We ran r²SCAN on CaGeI₄ (No. 65) and found that its cell volume per atom is 40 Å3/atom.
We ran r2SCAN+rVV10 on Tm₁₃Te₂₀ (No. 10) and found that its cell volume per atom is 33 Å3/atom.
We ran r²SCAN on FeW₇Se₁₆ (No. 187) and found that its cell volume per atom is 22 Å3/atom.
When Mg₃Cr₂F₁₂ (No. 14) is calculated with r²SCAN, the cell volume per atom is 11 Å3/atom.
We ran r²SCAN on Na2HfTeO6 (P-31c) and found that its cell volume per atom is 13 Å3/atom.
We ran r²SCAN on CoTi₂Ta₃O₁₂ (No. 35) and found that its cell volume per atom is 11 Å3/atom.
We ran r²SCAN on tetragonal lead titanate and found that its cell volume per atom is 13 Å3/atom. Experiment gives it a volume of 12.67 Å³/atom (158 K, diffraction).
When LiSr2BiSe (P63/mmc) is calculated with r²SCAN, the cell volume per atom is 30 Å3/atom.
When ordered ZrGa₀.₅Al₁.₅ (No. 194) is calculated with r²SCAN, the cell volume per atom is 17 Å3/atom.
We ran r²SCAN on Ti₃W₂SbAs₉ (No. 12) and found that its cell volume per atom is 18 Å3/atom.
When Na7Ca3Mo6O25 (P-6) is calculated with r2SCAN+U, the cell volume per atom is 16 Å3/atom.
We ran r²SCAN on SrCa₂SbBO₃ (No. 194) and found that its cell volume per atom is 19 Å3/atom.
We ran r2SCAN+U on Mg₃V₅O₈ (No. 166) and found that its cell volume per atom is 10 Å3/atom.
We ran r2SCAN+rVV10 on Ba₄CaTeO₈ (No. 65) and found that its cell volume per atom is 17 Å3/atom.
We ran r²SCAN on V₁₃S₂₄ (No. 12) and found that its cell volume per atom is 23 Å3/atom.
We ran r2SCAN+rVV10 on KSrMg₂SnSi (No. 129) and found that its cell volume per atom is 29 Å3/atom.
We ran HSE06 on YInN₂ (No. 33) and found that its cell volume per atom is 17 Å3/atom.
We ran r²SCAN on Mg₂BeB₅ (No. 166) and found that its cell volume per atom is 9 Å3/atom.
When Sc4TiTaC5 (C2) is calculated with r²SCAN, the cell volume per atom is 13 Å3/atom.
When CdSn2F9 (P-1) is calculated with HSEsol, the cell volume per atom is 17 Å3/atom.
We ran r2SCAN+U on Li₃Mn₄O₈ (No. 96) and found that its cell volume per atom is 10 Å3/atom.
When Tl2Nb4O11 (C2/m) is calculated with r2SCAN+rVV10, the cell volume per atom is 15 Å3/atom.
We ran r²SCAN on LaPt4B (P6/mmm) and found that its cell volume per atom is 17 Å3/atom.
When Co₉Ge (No. 11) is calculated with r²SCAN, the cell volume per atom is 11 Å3/atom.
When sodium lutetium tungstate (No. 82) is calculated with r²SCAN, the cell volume per atom is 12 Å3/atom.
We ran r2SCAN+rVV10 on ThRh₂As (No. 14) and found that its cell volume per atom is 19 Å3/atom.
When Pt₄Ag₃In (No. 166) is calculated with r²SCAN, the cell volume per atom is 16 Å3/atom.
When Cd2TeS (I-42d) is calculated with r²SCAN, the cell volume per atom is 30 Å3/atom.
We ran r²SCAN on CuPt-ordered InAs₀.₅P₀.₅ and found that its cell volume per atom is 27 Å3/atom.
We ran r2SCAN+rVV10 on ordered Mg₀.₅Hg₀.₅Te (No. 122) and found that its cell volume per atom is 34 Å3/atom.
We ran r2SCAN+U+rVV10 on Ti7F27 (P1) and found that its cell volume per atom is 15 Å3/atom.
We ran r2SCAN+U on Ge₇V₃O₂₀ (No. 65) and found that its cell volume per atom is 9 Å3/atom.